DFT results

rigid-ion Morse (force field) predicts that tetragonal BaSrTi₂O₆ (P4mm, No. 99) (-1.2% uniaxial strain along [100]) has a volume of 12.4 Å³ per atom.
rSCAN predicts that NiAgCu2 (P4/mmm) (remark: doubtful) has a density of states within about 0.2 eV of the Fermi level of 0.491 states/eV per atom and a mean Fermi velocity of 5.190 10⁵ m/s.
DFT (PBE) predicts that tetragonal Sr₂HfZrO₆ (P4/mcc, No. 124) (+1.5% biaxial strain in the (001) plane) has a calculated band gap of 3.79 eV.
DFT (PBE) predicts that rutile SnO₂ has a bulk modulus of 171 GPa. When it is measured, the bulk modulus is 212.3 GPa (cassiterite (rutile structure), 298 K, adiabatic).
DFT (PBEsol) predicts that monoclinic Ge₃Si₃N₈ (Cc, No. 9) (+4.5% shear strain between [010] and [001]) has a mean distance to the nearest neighbour of 1.769 Å, a shortest distance from Si to its first shell of neighbours of 1.736 Å and a longest distance from Si to its first shell of neighbours of 1.793 Å.
r2SCAN meta-GGA predicts that tetragonal V₂O₂Se (I4/mmm, No. 139) has a calculated band gap of 0.00 eV.
DFT (PBEsol) predicts that In2GaN2As (P3m1) has a volume of 17.6 Å³ per atom.
DFT-LDA predicts that a freestanding sheet of Zr₂SSe₃ has an electron affinity of 5.50 eV.
PBE+D3(BJ) gives W2Mo2SSe7 (Cm) (-0.75% biaxial strain in the (100) plane) a volume of 19.3 Å³ per atom.
DFT (PBE) gives tetragonal Ni (I4/mmm, No. 139) a density of states within about 0.2 eV of the Fermi level of 1.379 states/eV per atom, a mean Fermi velocity of 3.264 10⁵ m/s, a spin polarisation near the Fermi level of -72.03 % and a largest spin moment on one atom of 0.671 μB. As measured, Ni (Fm-3m) has an ordered moment of 0.62 μB (for Ni, neutron scattering).
r2SCAN meta-GGA gives Cs4Si3S3 (Fmm2) a volume of 35.9 Å³ per atom.
r2SCAN meta-GGA gives monoclinic TaNbW₂C₄ (P2/m, No. 10) (+0.5% biaxial strain in the (100) plane) a longest distance from W to its first shell of neighbours of 2.205 Å and a strain normal to the (100) plane of -0.425 %.
DFT (PBE) gives rhombohedral PbSnSeTe (R3m, No. 160) a lattice constant a of 4.463 Å, a lattice constant c of 21.95 Å, a density of 7.006 g/cm³ and a mean distance to the nearest neighbour of 3.099 Å.
DFT-LDA gives AlB2-type TaB2 (P6/mmm) (-0.75% biaxial strain in the (0001) plane) a lowest optical phonon at the zone centre (negative if imaginary) of 424.2 cm⁻¹.
PBE+D3(BJ) predicts that monoclinic Sn₄S₇Se (Cm, No. 8) (-2% uniaxial strain along [001]) has a volume of 22.7 Å³ per atom.
DFT (PBEsol) predicts that rhombohedral LaAlO₃ (R3̄c, No. 167) (at 6 GPa) has a lattice constant a of 5.301 Å, a lattice constant c of 12.93 Å, a density of 6.775 g/cm³, a mean distance to the nearest neighbour of 1.999 Å, a shortest distance from Al to its first shell of neighbours of 1.879 Å and a longest distance from Al to its first shell of neighbours of 1.879 Å. When LaAlO3 (pseudocubic perovskite, R-3c) at ambient pressure is measured, a = 3.792 Å (single crystal, pseudocubic cell). When LaAlO3 (rhombohedral perovskite, R-3c) at ambient pressure is measured, the density is 6.51 g/cm³.
DFT (PBE) predicts that hexagonal YCo₂NiSn₂ (P6̄2m, No. 189) has a formation energy of -0.30 eV per atom.
r2SCAN meta-GGA predicts that eta2-AlCu (+2% biaxial strain in the (001) plane) has a lattice constant a of 12.20 Å, a lattice constant b of 4.148 Å, a lattice constant c of 6.850 Å, a density of 5.351 g/cm³, a mean distance to the nearest neighbour of 2.458 Å and a shortest distance from Al to its first shell of neighbours of 2.400 Å. In experiments on unstrained AlCu (η, C2/m), the density is 5.31 g/cm³.
revPBE gives tetragonal FeCoSi₄ (P4/mmm, No. 123) a density of states within about 0.4 eV of the Fermi level of 0.603 states/eV per atom.
B3LYP predicts that Co4GeSi3 (R3) (at 5 GPa) (remark: doubtful: the step to a band edge, which was taken from another method's bands, may not hold here) has a calculated smallest direct gap of 0.591 eV.
DFT-LDA predicts that hexagonal MnNiP (P6̄2m, No. 189) (-1.2% biaxial strain in the (0001) plane) has a strain normal to the (0001) plane of 1.265 %.
DFT (PBEsol) predicts that Cr3AuZn2 (P-3m1) has a volume of 14.7 Å³ per atom.
DFT (PBE) gives rock salt MgO (-1.5% biaxial strain in the (111) plane) an energy relative to the unstrained cell of 5.424 meV/atom and a mean in-plane stress, positive in tension of -6.065 GPa.
r2SCAN meta-GGA gives wurtzite GaAs a formation energy of -0.45 eV per atom. In the lab, GaAs (F-43m) shows a formation enthalpy of -0.368 eV/atom (298 K).